Simulation summary

Ca₂CuO₃ (dicalcium cuprate) [Immm, no. 71] by DFT-r2SCAN → atomic volume 12.4 Å^3/atom [experimental value: volume = 12.56 Å³/atom (diffraction)]